Computed values

(11-20)-oriented CdHgSeTe surface (space group R3m, #160), 6.8 Å thick film by PW91 -> calculated minimum vertical band gap 1.266 eV
MoSeTe (space group Pmn2_1, #31), two-dimensional crystal, 2-layer by r2SCAN (remark: doubtful: the gap is so narrow that the bands may be crossed or inverted) -> calculated minimum vertical band gap 0.169 eV
GeSc2SeTe3 (space group Imm2), (100) surface, 5.7 Å film by PBEsol -> calculated minimum vertical band gap 1.192 eV
4H diamond (carbon) (space group P6_3/mmc, #194), (0001) slab, H-terminated 16.5 Å slab by r2SCAN -> calculated minimum vertical band gap 2.864 eV; vs expt.: bulk C (diamond, Fd-3m): smallest direct gap = 7.3 eV (Γ25'v to Γ15c)
(010)-oriented Sn3GeSi2 surface (space group Imm2, #44), H-terminated 8.6 Å slab by PBE -> calculated minimum vertical band gap 0.185 eV
Hf3Se5S (space group P31m, #157), two-dimensional crystal, thickness 1 layer by r²SCAN+D3(BJ) -> calculated minimum vertical band gap 1.877 eV
wurtzite ZnS (space group P63mc), (10-10) surface, 6.6 Å film by optB86b-vdW -> calculated minimum vertical band gap 2.343 eV; vs expt.: bulk ZnS (2H, P63mc): band gap = 3.91 eV (2 K, gap at Gamma)
Sr2HfO4 (space group Pbam) by PBE0@PBE -> calculated minimum vertical band gap 5.848 eV
4H-gallium selenide by HSE06+D3(BJ) -> calculated minimum vertical band gap 1.672 eV; vs expt.: GaSe (P63mc): band gap = 2.3 eV (film, 3 layers, 77 K, scanning tunnelling spectroscopy)
arsenic triiodide (space group P-31m, #162), two-dimensional crystal, 4-layer by HSE06+D3(BJ) -> calculated minimum vertical band gap 2.693 eV
InGaAlP3 (space group Imm2, #44) by HSE06@PBE -> calculated minimum vertical band gap 2.280 eV
(110)-oriented Ca3BN3 surface (space group P4/mmm, #123), 10.1 Å thick film by PBE -> calculated minimum vertical band gap 0.807 eV